DFT results

Compound  Space group  System  Theory  Result  lab value
Cs2LiAsI6  P4/mmm  +2% biaxial strain in the (001) plane  DFT-PBEsol  cell volume per atom 40 Å3/atom  -
hexagonal Be  P63/mmc, No. 194  -  DFT-PBEsol  second-order elastic constant C33 380.3 GPa; second-order elastic constant C44 165.4 GPa; Poisson's ratio from the Hill-averaged bulk and shear moduli 0.053; vL (polycrystal) 13.27 km/s; polycrystalline shear wave velocity 9.118 km/s; θD from elastic constants 1487 K  C33 336.4 GPa (hcp, single crystal), C44 162.5 GPa (hcp, single crystal, 298 K), Poisson's ratio 0.032 (polycrystal, 295 K), longitudinal speed of sound 12890 m/s (293 K), transverse speed of sound 8.85 km/s (293 K), Debye temperature 1440 K (hcp)
monoclinic DyHoFeSn2  C2/m, No. 12  -  DFT-PBE  enthalpy of formation -0.5 eV per atom  -
rhombohedral LaSb5O12  R-3m, No. 166  +1.2% (0001) biaxial strain  HSEsol  calculated Eg (direct) 4.513 eV  -
monoclinic ordered LiTa0.5Nb0.5O3  C2, No. 5  uniaxially strained by -1% along [001]  DFT-PBE  electron band mass 1.65 m0  -
TiZrS2Se2  P3m1  -  PET-OMat-S+D3(BJ) (machine-learned potential)  compression modulus 40 GPa  -
rhombohedral ordered Ge0.125Si0.875  R3m, No. 160  -2.25% biaxial (0001) strain at constant perpendicular cell length  DFT-PBEsol  calculated bandgap 0.2 eV  -
rhombohedral ordered Cd0.5Zn0.5O  R3m, No. 160  under 6 GPa pressure  PET-OMat-S (machine-learned potential)  cell volume per atom 14 Å3/atom  -
trigonal Li2Ni2B2O7  P-31c, No. 163  -  DFT-r2SCAN  magnetization M 0.0 Bohr magnetons per atom  -
Cu2NiSnS4  I-4  -2.25% biaxial strain in the (001) plane  SevenNet-l3i5 (machine-learned potential)  strain-induced change in total energy 3.204 meV per atom; half-trace of the in-plane stress tensor (compression negative) -1.185 GPa  -
tetragonal ThSbTe  P4/nmm, No. 129  -  DFT-PBEsol  cell volume per atom 29 Å3/atom  -
rock-salt MgS  Fm-3m  -  HSE06@PBE  calculated Eg (direct) 4.738 eV  -